HSE06 run on trigonal Ti₂NiF₉ [P3̄m1] finished: magnetization M = 0.25 μB/atom
PBEsol run on cubic ZrFeCo₄ [F4̄3m], biaxially strained by -1.2% in the (001) plane finished: magnetization M = 1.23 μB/atom
B1WC run on monoclinic NiWO₄, +4.5% uniaxial strain parallel to [010] finished: magnetization M = 0.33 μB/atom
AM05 run on monoclinic Fe₃Co₂Ni [C2/m], at 9 gigapascals finished: magnetization M = 1.71 μB/atom
PBEsol run on hexagonal NiCo₅Ge₃ [P6₃/mcm], at 4 gigapascals finished: magnetization M = 0.17 μB/atom
HSE06 run on orthorhombic Ir₃Fe₃Cu₂ [Cmmm], (001) biaxial strain, ε_∥ = -3.6%, ε_⊥ = 0 finished: magnetization M = 1.55 μB/atom
r2SCAN run on monoclinic Ag₂Cu₂CrTe₄ [C2/m], fixed Na₂Cu₂CrTe₄ cell finished: magnetization M = 0.31 μB/atom
GAM run on inverse Heusler Fe₂CoSi, biaxially strained by +3% in the (001) plane finished: magnetization M = 1.50 μB/atom; vs experiment: unstrained Fe2CoSi (F-43m): saturation moment per atom 1.3 μB (polycrystal, 1.8 K, SQUID magnetometry)